With DFT-PBEsol, we obtain for Ta7Al (space group Cmmm) a shear modulus (Hill average) of 59.18 GPa, a Young's modulus (Hill average) of 161.1 GPa, a Poisson's ratio (Hill average) of 0.361, a longitudinal speed of sound in a polycrystal of 4.194 km/s, a transverse speed of sound in a polycrystal of 1.956 km/s and an elastic Debye temperature of 253.2 K.
Calculations on TlZnF3 (space group Pm-3m) with DFT-PBEsol yield a bulk modulus of 84 GPa.
With GFN1-xTB (tight binding), we obtain for γ-CuI (space group F-43m) (at 0.5 GPa) a theoretical band gap of 2.7 eV. As measured, CuI (F-43m) at ambient pressure has a band gap of 2.95 eV.
With DFT-r2SCAN, we obtain for Fr2Tl2IBr3 (space group Pm) a highest zone-centre vibration of the computed cell of 83.77 cm⁻¹ and an energy of mixing from FrTlBr2 and FrTlI2 in the R-3m structure of 5.259 meV/atom.
Calculations on CdZnPbO4 (space group Imma) with DFT-PBEsol yield a bulk modulus of 130 GPa.
Calculations on In4NAs3 (space group Amm2) with DFT-HSE06 yield a density of states within about 0.2 eV of the Fermi level of 0.081 states/eV per atom.
With DFT-HSE06, we obtain for NiSc (space group Cmcm) a volume of 16 Å³ per atom. As measured, NiSc (Pm-3m) has a volume of 15.94 Å³/atom (diffraction).
Calculations on W2Mo2GeSi7 (space group P4mm) with DFT-r2SCAN yield a volume of 14 Å³ per atom.
Calculations on stannite-type Ag2ZnGeS4 with rev-vdW-DF2 yield an energy of formation of -0.4 eV per atom. Experiment gives Ag2ZnGeS4 (phase not stated) a formation enthalpy of -449.2 kJ/mol (298.15 K, from equilibrium with GeS, GeS2 and ZnS, extrapolated from about 500 K, EMF of galvanic cells).
Calculations on ilmenite NiTiO3 (space group R-3) with DSH (remark: not the ground state) yield a net moment of 0.4 μB per atom. Experimentally, it has a saturation moment per atom of 0.446 μB (in a saturating field, 1.5 K, pulsed-field magnetisation).
With DFT-HSE06, we obtain for Ir3Ga2Al (space group P4/mmm) (+1.5% (001) biaxial strain, out-of-plane dimension fixed) an energy relative to the unstrained cell of 10.50 meV/atom and a mean in-plane stress, positive in tension of 7.992 GPa.
Calculations on RbK2Cu3Cl6 (space group C2/m) with PET-MAD-S 1.6 (machine-learned potential) yield a highest zone-centre vibration of the computed cell of 421.2 cm⁻¹.